DFT results

cubic perovskite strontium cobaltate, -3% biaxial strain parallel to (001) by rSCAN => volume 11 Å³ per atom [measured: unstrained SrCoO3 (Pm-3m): volume 11.23 Å³/atom (diffraction)]
InGaAl2O6 [R3] by r2SCAN meta-GGA => hole mass (harmonic mean over directions) 1.862 m_e
V$_{2}$CuSe$_{4}$ [Fd$\bar{3}$m] by DFT (PBEsol) => formation energy -0.6 eV per atom
MgGeN2 [P3m1], +2% biaxial strain in the (0001) plane by MACE-MPA-0 (machine-learned potential) => volume 13 Å³ per atom
WMoN2 [P-6m2] by DFT (PBE) => lattice constant a 2.871 Å, lattice constant c 5.759 Å, density 12.43 g/cm³, mean distance to the nearest neighbour 2.181 Å
ZnSnN2 [R3m] by PET-OMAD-S (machine-learned potential) => formation energy 0.0 eV per atom
AuScC$_{2}$ [P4/nmm] by PET-OMat-S (machine-learned potential) => formation energy 0.3 eV per atom
antifluorite disodium selenide [Fm$\bar{3}$m], -2% uniaxial strain parallel to [001] by MACE-MPA-0 (machine-learned potential) => energy relative to the unstrained cell 1.346 meV/atom, uniaxial stress, positive in tension -0.801 GPa
HgSnSe$_{2}$ [Cm] by r2SCAN+D3(BJ) (remark: doubtful: it includes the strain energy of another functional's geometry) => formation energy -0.3 eV per atom
bismuth monotelluride [Fm$\bar{3}$m] by SCAN (remark: without LO-TO splitting) => highest zone-center phonon frequency 104 cm⁻¹ [measured: BiTe (P-3m1): highest zone-centre phonon 128 cm⁻¹ (film, Raman at room temperature)]
elemental gallium [I$\bar{4}$3d], -1.6% uniaxial strain parallel to [111] by PET-OMat-S (machine-learned potential) => energy relative to the unstrained cell -4.722 meV/atom, uniaxial stress, positive in tension 0.726 GPa
ordered Hf$_{0.25}$Ti$_{0.75}$O$_{2}$ [C2/m], +3.6% biaxial strain parallel to (001) by HSE06 hybrid DFT => calculated smallest direct gap 3.268 eV
MoSTe, 2D sheet by DFT (PBEsol) => calculated band gap 1.2 eV
InAu$_{4}$Sb [C2] by DFT (PBE) => formation energy 0.0 eV per atom
GaB$_{3}$N$_{2}$P$_{2}$ [P3m1] by DFT-LDA => hole mass (harmonic mean over directions) 0.402 m_e
AlGa$_{2}$As$_{3}$ [C222] by DFT (PBE) => formation energy -0.4 eV per atom
CrVMgO$_{4}$ [Imma] by PET-OMat-S (machine-learned potential) => bulk modulus 161 GPa
VCoLa$_{2}$O$_{6}$ [P2$_{1}$/c] by PBE+U => net magnetic moment 0.4 μB per atom
SnPbLa$_{2}$S$_{6}$ [P2$_{1}$/c], -1.2% uniaxial strain parallel to [100] by PET-OMat-S (machine-learned potential) => energy relative to the unstrained cell 0.528 meV/atom, uniaxial stress, positive in tension -0.541 GPa
NiLaSi [I4$_{1}$md], -1.5% biaxial strain parallel to (001) by r2SCAN meta-GGA => density of states within about 0.2 eV of the Fermi level 0.694 states/eV per atom, energy relative to the unstrained cell 4.477 meV/atom, mean in-plane stress, positive in tension -2.318 GPa
WTiO$_{5}$ [Amm2], -0.8% uniaxial strain parallel to [010] by MACE-MPA-0 (machine-learned potential) => energy relative to the unstrained cell 0.735 meV/atom, uniaxial stress, positive in tension -2.176 GPa
Sc2InN3 [P-3m1] by GW (G0W0 from PBE) => calculated smallest direct gap 3.145 eV
MoWS$_{2}$Se$_{2}$ [Cm], +1.5% biaxial strain parallel to (100) by r2SCAN+D3(BJ) (remark: doubtful) => mean electron effective mass 0.60 electron masses
GeHfO$_{4}$ [Cmmm] by MACE-MPA-0+D3(BJ) (machine-learned potential) (remark: without LO-TO splitting) => highest zone-center phonon frequency 781 cm⁻¹